DFT results

Within HSE06, ordered CsMg0.5Zn0.5P [P-4m2, tetragonal] is found to have a calculated bandgap of 1.52 eV.
ordered AlAs0.5Sb0.5 [Aem2, orthorhombic] was studied in HSE06, where its calculated bandgap equals 1.65 eV.
Within MACE-MPA-0 (machine-learned potential), Al5B2P5As2 [Imm2] is found to have a bulk modulus K of 92 GPa.
Within LDA, Cu2Sb-type MnAlGe [P4/nmm] (-1.5% biaxial strain in the (001) plane) is found to have a magnetization M of 0.68 μ_B/atom. In experiments on unstrained MnAlGe (Cu2Sb type, P4/nmm), the saturation moment per atom is 0.567 μB.
Within SCAN, CsSbF4 [C2, monoclinic] is found to have a calculated minimum direct band gap of 4.777 eV.
LuNbSe4 [C2/c, monoclinic] was studied in HSE06, where its calculated bandgap equals 0.32 eV.
Within PBEsol, Ba2VO3H [Immm, orthorhombic] (12 GPa) (remark: doubtful: it relaxed to a cell whose proportions differ from the given one's by over 8%) is found to have a V/N of 13.1 Å³/atom.
MgCuP [P4/nmm, tetragonal] was studied in BEEF-vdW (remark: without LO-TO splitting), where its highest optical phonon frequency at Γ equals 332 1/cm.
Within AM05, Nb2SiC [P63/mmc, hexagonal] (remark: doubtful: it includes the strain energy of another functional's geometry) is found to have a ΔHf of -0.65 eV atom⁻¹.
Within HSE06, Au3Al [I4/mmm, tetragonal] is found to have an average DOS within approximately ±0.2 eV of the Fermi level of 0.249 states/eV per atom and a mean Fermi velocity ⟨vF⟩ of 12.24 10⁵ m/s.
Within r2SCAN+rVV10, CoGe [P63/mmc, hexagonal] (wurtzite input cell) is found to have a V/N of 15.9 Å³/atom.
Within PBEsol, L12 Ni3Al (under uniaxial strain of +1.6% in the [111] direction, other dimensions fixed) is found to have an average DOS within approximately ±0.2 eV of the Fermi level of 0.903 states/eV per atom, a mean Fermi velocity ⟨vF⟩ of 2.358 10⁵ m/s, an electron spin polarization in an energy window around EF of -39.42 %, a largest local spin magnetic moment μ_spin of 0.258 μ_B, a strain energy of 3.342 meV/atom and a uniaxial stress σ (positive in tension) of 6.010 GPa. Experimentally, unstrained Ni3Al (cubic Cu3Au type (L1_2), Pm-3m) has an ordered moment of 0.075 μB (for Ni, magnetisation).